First-principles data

[vdW-DF-cx] CInTi2 [P6_3/mmc]: isotropic shear modulus = 104 GPa, isotropic Young's modulus = 251 GPa, isotropic Poisson's ratio = 0.200, elastic constant C11 = 301 GPa, elastic constant C12 = 72.1 GPa, elastic constant C13 = 61.4 GPa
[optB88-vdW] A15 Nb3Pb [Pm-3n]: volume = 19.3 Å³ per atom [measured: volume 18.30 Å³/atom (diffraction)]
[revPBE] As2Na2OTi2 [I4/mmm]: longitudinal speed of sound = 5.21 km/s, transverse speed of sound = 3.06 km/s, Debye temperature = 370 K
[B3LYP] thulium orthoferrite (TmFeO3) [Pnma]: static permittivity = 31.4